In the lab, TiO2 (anatase, I41/amd) shows an ionisation energy of 7.3 eV (valence band maximum relative to vacuum). We ran GGA-PBEsol on the (110) surface of anatase TiO2 (I41/amd) (6.7 Å film) and found that its ionization potential (IP) is 6.54 eV. When the (100) facet of Hf1 O4 Sn1 (#65) (13.5 Å film) is calculated with MS2, the ionization potential (IP) is 7.59 eV. As measured, SnSe (orthorhombic (GeS-type, Pnma)) has an ionisation energy of 4.92 eV ((100) face, XPS secondary cut-off). We ran r²SCAN on the (001) surface of rock-salt SnSe (Fm-3m) (9.0 Å film) and found that its ionization potential (IP) is 4.17 eV. We ran HSE06@PBE on a 2D slab of Mo1 S2 Se2 W1 (#6) (2 layers) (remark: doubtful) and found that its ionization potential (IP) is 5.95 eV. We ran RPBE on the (110) facet of rubidium auride (#221) (14.8 Å film) and found that its ionization potential (IP) is 3.43 eV. Experiment gives the (110) surface of GaP (F-43m) an ionisation energy of 6.01 eV ((110) face). When the (110) facet of zinc-blende gallium phosphide (#216) (9.6 Å film) is calculated with PBEsol+D3(BJ), the ionization potential (IP) is 5.32 eV. When the (100) facet of La1 Nb1 O8 Si2 (#119) (6.9 Å film) is calculated with GGA-PBEsol, the ionization potential (IP) is 7.21 eV. When a (111) film of Na2S (about 11 Å thick) is calculated with BLYP, the ionization potential (IP) is 3.49 eV. We ran PBE+D3(BJ) on a sheet of Pt4SSe7 (Pm) (1 layer) (remark: doubtful) and found that its ionization potential (IP) is 5.65 eV. When Sb2Se3 (orthorhombic, Pbnm setting, Pnma) is measured, the ionisation energy is 5.13 eV ((100) face, XPS valence band edge and secondary electron cut-off). When a sheet of Sb2Se3 (Pnma) (2 layers) is calculated with HSE06@PBE, the ionization potential (IP) is 5.24 eV. We ran GGA-PBE on a sheet of GeTe and found that its ionization potential (IP) is 3.97 eV. We ran GGA-PBE on a (11-20) surface slab of ordered Cs<sub>0.5</sub>K<sub>0.5</sub>Br (about 7 Å thick, with Na for the outermost Cs) and found that its ionization potential (IP) is 5.99 eV.